[DFT (PBE)] hexagonal close-packed vanadium: volume = 14 Å³ per atom [expt.: V (Im-3m): volume 13.94 Å³/atom (diffraction)]
[DFT (PBE)] FeIrPtNi [P2/m] (remark: not the ground state): volume = 14 Å³ per atom
[DFT (PBE)] intermetallic LiSc2Ga2 [P4/mbm], +2.4% biaxial strain in the (100) plane: volume = 20 Å³ per atom
[DFT (PBE)] RbLiCu2Te2 (rubidium lithium copper telluride) [P-3m1]: volume = 25 Å³ per atom